compound	symmetry	system	experiment	functional	remark	result
Y2CuAs2 (11-20)	P63/mmc	4.1 Å slab	-	PBEsol	-	E_vac − E_F 3.73 eV
ordered In0.5Al0.5N	Cm	neutral Vac(In) center (site 3 of 3), 32 atoms per supercell	-	r2SCAN	-	average outward relaxation of the first-neighbor shell around the defect 0.108 Å; maximum change in position of a host atom 0.156 Å
Hf3Fe2In	P4/mmm	neutral Vac(In) center, 24-atom supercell, referenced to the pure elements	-	PBEsol	-	E_form 2.51 eV
Cu4Cd2Si2Te3S5	Pm	-	-	SevenNet-l3i5+D3(BJ) (machine-learned potential)	-	bulk modulus B 64 GPa
Cu2TeCl6	R-3	-	-	SevenNet-0+D3(BJ) (machine-learned potential)	without LO-TO splitting	highest phonon wavenumber at q = 0 (without LO–TO splitting) 255 cm⁻¹
LiLa2AuO2Se2	P-4m2	-	-	HSE06	-	length of lattice vector a 4.110 Å; length of lattice vector c 9.124 Å; ρ_calc 7.238 g/cm³; mean nearest-neighbour distance 2.517 Å; mean separation ⟨d⟩ between gold and its 8 closest neighbors 2.780 Å
Ta2O5	Cmmm	Cr(Ta) center, 1 in every 8 substituted	-	PBEsol+SOC	-	total spin magnetic moment of the cell 1 μB; highest spin magnetic moment among all atomic sites 1.017 μB; magnitude of the largest atomic orbital magnetic moment 0.022 μB
CaCrO3	-	(001) film, about 8 Å thick, with Se for the outermost O	-	r2SCAN	-	total magnetic moment per atom 0.53 μB/atom
ordered In0.25Ga0.25Al0.5N	I-42m	neutral Ga(N) center, 40-atom supercell, referenced to the pure elements	-	PET-OMat-S (machine-learned potential)	-	E_form 6.46 eV
Ti5Ge	Cmmm	-	-	LDA+SOC	-	calculated E_gap 0.00 eV
InTe (1 0 1)	I4/mcm	5.4 Å slab	bulk InTe (tetragonal TlSe-type, I4/mcm): band gap = 0.4 eV (77 K, scanning tunnelling spectroscopy)	HSE06	-	calculated E_gap 1.04 eV
NiSeO4	Cmcm	S substituting for Se, 1 in 6	-	PBEsol	-	ΔE_sub -3.06 eV